Calculated properties

[r2SCAN+rVV10] CsH4In (I-42m): calculated band gap = 5.00 eV
[HSE] NaCuS (Pnma): calculated band gap = 1.74 eV
[DD-RSH-CAM with spin-orbit coupling] BGe2O7Si (P1): calculated band gap = 7.31 eV
[r²SCAN] NaSnN (P63mc): calculated band gap = 1.43 eV
[HSE] CuF6Rb2Rh (Fm-3m): calculated band gap = 1.63 eV
[HSE] Mg2BiI (R-3m): calculated band gap = 1.24 eV
[HSE] ZnCl2 (P42/nmc): calculated band gap = 5.31 eV
[HSE] normal spinel Al2MgO4: calculated band gap = 7.21 eV
[r²SCAN] BiCa2O6V (Cmc21): calculated band gap = 3.25 eV
[HSE] IPtY (R-3m): calculated band gap = 0.82 eV
[DD-r2SCANH] LiB3 (I4/mcm): calculated band gap = 1.69 eV
[r²SCAN] CN2Zn (P3121): calculated band gap = 3.61 eV; vs experimental value: CN2Zn (I-42d): band gap = 4.32 eV (indirect gap)